{"formula": "Ruddlesden–Popper Sr3Ti2O7", "experimental value": "a = 3.9, c = 20.38 Å (Sr3Ti2O7 type)", "xc": "HSE06", "c [Å]": 20.288}
{"formula": "Li2SO4·H2O", "sg": "P21", "case": "on the r2SCAN structure", "xc": "HSE06 with spin-orbit coupling", "computed electronic band gap [eV]": 7.7}
{"formula": "As2 Ba1 Mn2", "sg": "I4/mmm", "case": "on the r2SCAN structure", "experimental value": "band gap = 0.86 eV (single crystal, infrared transmission)", "xc": "G0W0@r2SCAN+U with spin-orbit coupling", "computed electronic band gap [eV]": 1.0}
{"formula": "zinc-blende HgSe", "case": "on the r2SCAN+rVV10 structure", "experimental value": "band gap = 0.0 eV (zero-gap material)", "xc": "HSE06", "computed electronic band gap [eV]": 0.0}
{"formula": "Cr2 O4 Si1", "sg": "Fddd", "xc": "rev-vdW-DF2", "local spin moment on Cr [μ_B]": 2.58}
{"formula": "CsCl-type FeAl", "experimental value": "ordered moment = 0 μB (for Fe)", "xc": "optB86b-vdW", "local spin moment on Fe [μ_B]": 0.70}
{"formula": "rock-salt CaSe", "sg": "Fm-3m", "case": "on the r2SCAN+rVV10 structure", "experimental value": "electronic permittivity = 5.04 (rock-salt)", "xc": "r2SCAN", "optical permittivity ε_opt": 5.11}
{"formula": "double perovskite Ba2EuSbO6", "experimental value": "a = 8.489 Å", "xc": "PBEsol", "lattice parameter a [Å]": 8.477}
{"formula": "antimonselite (Sb2Se3)", "experimental value": "refractive index = 4.939 (at 800 nm, crystalline state, ellipsometry)", "xc": "PBE+D3", "remark": "of the electrons alone, at long wavelengths", "n": 4.64, "double refraction": 1.13}
{"formula": "Zn2MoO4(TeO3)", "sg": "P21", "xc": "SCAN", "heat of formation [eV per atom]": -1.7}
{"formula": "orthorhombic SnSe", "sg": "Pnma", "experimental value": "SnSe (Fm-3m): volume = 27.27 Å³/atom (diffraction)", "xc": "r2SCAN", "average volume per atom [Å³ per atom]": 28}
{"formula": "tetragonal TlSe", "sg": "I4/mcm", "experimental value": "smallest direct gap = 0.99 eV (in the basal plane, polarised optical measurement)", "xc": "HSE06", "computed min. direct gap [eV]": 1.31}
{"formula": "rock-salt PbSe", "experimental value": "shear modulus = 25.3 GPa (300 K, from measured sound speeds, ultrasonic pulse-echo), Young's modulus = 64.8 GPa, Poisson's ratio = 0.291 (isotropic average of measured elastic constants), C11 = 123.7 GPa (rock salt, 298 K), C12 = 19.7 GPa (rock salt, 77.4 K)", "xc": "LAK", "shear modulus of a randomly oriented polycrystal [GPa]": 26.7, "isotropic Young's modulus [GPa]": 67.1, "ν (polycrystalline)": 0.254, "elastic stiffness c11 [GPa]": 106, "elastic stiffness c12 [GPa]": 15.4, "elastic stiffness c13 [GPa]": 15.4}
{"formula": "red bronze KMo3O9", "sg": "C2/m", "xc": "BLYP", "remark": "it relaxed far from the starting structure", "heat of formation [eV per atom]": -2.2}
{"formula": "chalcopyrite MgSiP2", "experimental value": "a = 5.72, c = 10.12 Å (chalcopyrite, 298 K)", "xc": "OFR2", "lattice parameter a [Å]": 5.697, "c [Å]": 10.178}
{"formula": "beta-Ga2O3", "sg": "C2/m", "experimental value": "volume = 10.44 Å³/atom (273 K, diffraction)", "xc": "B3LYP", "average volume per atom [Å³ per atom]": 11}